Computed values

| Formula | Space group | Functional | Remark | Result | observed |
|---|---|---|---|---|---|
| K2Au2SnS4 | P-1, no. 2 | PBE | - | formation energy -0.70 eV/atom | - |
| FeAl2O4 | Fd-3m | PBE0 | - | calculated band gap 4.19 eV | - |
| α-SrSiO3 | - | r²SCAN | - | cohesive energy 6.25 eV per atom | - |
| B1 PrAs | - | MS2 | - | lattice constant a 6.032 Å | a = 6 Å (NaCl type (B1)) |
| CoNb2O6 | Pbcn | HSEsol | - | electronic permittivity 5.02 | - |
| Cr5Si3 | I4/mcm, no. 140 | PET-OMATPES (a learned potential that was trained on r2SCAN), at its own relaxed structure and not DFT's | - | formation energy -0.32 eV/atom | formation enthalpy = -0.2739 eV/atom (298 K) |
| lillianite (Pb3Bi2S6) | - | HSE06 | it relaxed far from the starting structure | lattice constant a 4.103 Å; lattice constant b 13.523 Å; lattice constant c 20.768 Å | a = 4.09, b = 13.58, c = 20.51 Å (diffraction, on the paper's own axes) |
| half-Heusler HoNiSb | - | vdW-DF-cx | - | volume 20.4 Å³/atom | volume = 20.46 Å³/atom (diffraction) |
| spinel Si3N4 | - | HSE06+D3 | - | formation energy -1.23 eV/atom | formation enthalpy = -1.149 eV/atom (powder, oxide melt drop solution calorimetry) |
| stephanite (Ag5SbS4) | - | rev-vdW-DF2 | - | volume 20.8 Å³/atom | volume = 20.87 Å³/atom (diffraction) |
| B2 ScAl | - | r²SCAN | - | formation energy -0.47 eV/atom | - |
| LuPd3 | Pm-3m, no. 221 | MS2 | - | formation energy -0.86 eV/atom | - |
| Ba3Ho2P4S16 | Pbcn, no. 60 | PBE+D3 | 4f levels left out | calculated band gap 2.29 eV | - |
| orthorhombic GeS2 | Fdd2 | HSE06 | it relaxed far from the starting structure | volume 28.9 Å³/atom | volume = 24.82 Å³/atom (diffraction) |
| face-centered cubic Sr | - | LDA | - | isotropic shear modulus 8.14 GPa; isotropic Young's modulus 20.5 GPa; isotropic Poisson's ratio 0.260; elastic constant C11 17.5 GPa; elastic constant C12 12.6 GPa; elastic constant C13 12.6 GPa | shear modulus = 6.03 GPa (α (A1), 298 K), Young's modulus = 15.7 GPa (α (A1), 298 K), Poisson's ratio = 0.28 (fcc, polycrystal, derived from measured elastic moduli), C11 = 14.7 GPa (single crystal, 298 K), C12 = 9.9 GPa (single crystal, 298 K) |
| B2 CoAl | - | optB88-vdW | - | formation energy -0.61 eV/atom | formation enthalpy = -108 kJ/mol (give or take 0.03, by calorimetry, though another measurement gave -0.694 eV) |